Simulation summary

crystal & space group & case & functional & computed energy band gap [eV] & lab value \\
\hline
trigonal Mo$_{3}$WSe$_{2}$Te$_{6}$ & P3m1 & (0001) in-plane biaxial strain of +3% & HSE06@PBE & 0.70 & - \\
SnSi3 & P-3m1 & -1% biaxial strain in the (10-10) plane & PBE0 & 0.95 & - \\
Sc3Zr2N3O4 & Immm & - & DFT (PBEsol) & 0.24 & - \\
orthorhombic Ga$_{4}$InAs$_{5}$ & Imm2 & - & mBJ & 0.89 & Ga0.8In0.2As (alloy, F-43m): band gap 1.13 eV (film, 300 K, direct, epitaxial single crystal on (100) GaAs, n = 1e17 to 1e18 cm-3, electroreflectance) \\
hexagonal BiInCu$_{4}$ & P$\bar{6}$m2 & - & SCAN & 0.00 & - \\
4H-Si & - & - & hybrid DFT (HSE06) & 1.19 & Si (diamond cubic, Fd-3m): band gap 1.12 eV (300 K, absorptance spectroscopy with Tauc analysis) \\
trigonal Mg$_{3}$PSb & P3m1 & at 4 GPa & RPBE & 0.73 & - \\
orthorhombic Sc$_{2}$PCl & Fmmm & at 9 GPa & DFT (LDA) & 0.00 & - \\
tetragonal Bi$_{2}$ZnO$_{6}$ & P4$_{2}$/mnm & (001) in-plane biaxial strain of +3% & DFT (PBE) & 0.00 & Bi2ZnO6 (P42/mnm): band gap 1.8 eV (approximate, n-type conducting) \\
CdI2-type HfSe$_{2}$ & - & ε$_{biax}$ = -4.5% in the (0001) plane, all other strains zero & LAK & 0.00 & unstrained HfSe2 (P-3m1): band gap 1.1 eV \\
orthorhombic SnHfCa$_{2}$O$_{6}$ & Amm2 & - & r²SCAN0 & 6.08 & - \\
tetragonal GaCd$_{2}$Ni$_{3}$ & P4/mmm & - & DFT (PBEsol) & 0.00 & - \\
tetragonal CuO & P4$_{2}$/mmc & - & revTPSS & 0.00 & - \\
skutterudite CoAs3 & Im-3 & +1.5% shear strain between [001] and [110] & DFT (PBE) & 0.00 & unstrained CoAs3 (Im-3): band gap 0.18 eV (polycrystal, approximate, thermal activation, hot-pressed, Hall coefficient vs temperature) \\
orthorhombic AlB$_{5}$N$_{6}$ & Amm2 & - & TPSS & 3.20 & - \\
trigonal ZnMgO$_{2}$ & P3m1 & +3.6% strain along [0001], no Poisson relaxation & DFT (LDA) & 1.71 & Mg0.5Zn0.5O (alloy): band gap 4.5 eV (film, metastable solid solution) \\